First-principles data

compound  symmetry  system  method  remark  result  experiment
ordered Mg0.5Zn0.5O  #156  (10-10) biaxial strain, ε∥ = -3%, ε⊥ = 0  PBEsol  without LO-TO splitting  top optical phonon 687 cm⁻¹  -
KC  I41/acd  -  PBEsol+D3(BJ)  -  calculated band gap 3.2 eV  -
Au1 In1  #123  uniaxially strained by +1% along [001]  MACE-MPA-0 (machine-learned potential)  -  volume 21 Å³ per atom  -
MgCu2  Fd-3m  at 15 GPa  PBE+D3  -  volume 12 Å³ per atom  MgCu2 (Fd-3m) at ambient pressure: volume = 14.42 Å³/atom (diffraction)
hexagonal CdSe  -  -  PBEsol  -  volume 28 Å³ per atom  volume = 28.05 Å³/atom (diffraction)
Pd1 Pt1 Si1 Sn1  #26  -  PBEsol  -  longest distance from Pt to its first shell of neighbours 2.951 Å  -
Al3 As4 In4 P3  #160  -  PET-OMat-S (machine-learned potential)  -  lowest optical phonon at the zone centre (negative if imaginary) 30.61 cm⁻¹  -
Fe3 Pb4 Ru1  #146  -  PET-OMat-S (machine-learned potential)  without LO-TO splitting  top optical phonon 194 cm⁻¹  -
L10 TiRh  -  -  SevenNet-0 (machine-learned potential)  -  volume 15 Å³ per atom  volume = 14.60 Å³/atom (diffraction)
Sn5Si7  Cm  -  PET-MAD-S 1.6 (machine-learned potential)  -  lowest optical phonon at the zone centre (negative if imaginary) 54.46 cm⁻¹  -
Hf3 Nb1 O8  #115  under 6 GPa pressure  LAK  doubtful  density of states within about 0.4 eV of the Fermi level 0.260 states/eV per atom  -
B2 S2 Te1  #109  -  PBE  doubtful  hole mass (harmonic mean over directions) 0.864 m_e  -
ordered Hf0.5Zr0.5N  #187  -  PET-OMat-S (machine-learned potential)  -  volume 12 Å³ per atom  -
BiSbS3  -  sheet, on the lattice of BiSbSe3  PBEsol  -  lowest optical phonon at the zone centre (negative if imaginary) 43.88 cm⁻¹  -
Mo1 Se4 Ta1  #8  +1% isotropic strain within the (100) plane  PBE+D3(BJ)  -  density of states within about 0.2 eV of the Fermi level 0.521 states/eV per atom; energy relative to the unstrained cell 2.485 meV/atom; mean in-plane stress, positive in tension 2.025 GPa  -
ordered Sn0.5Ge0.5  #160  +1.5% isotropic strain within the (0001) plane  GFN1-xTB (tight binding)  -  energy relative to the unstrained cell 3.441 meV/atom; mean in-plane stress, positive in tension 1.189 GPa  -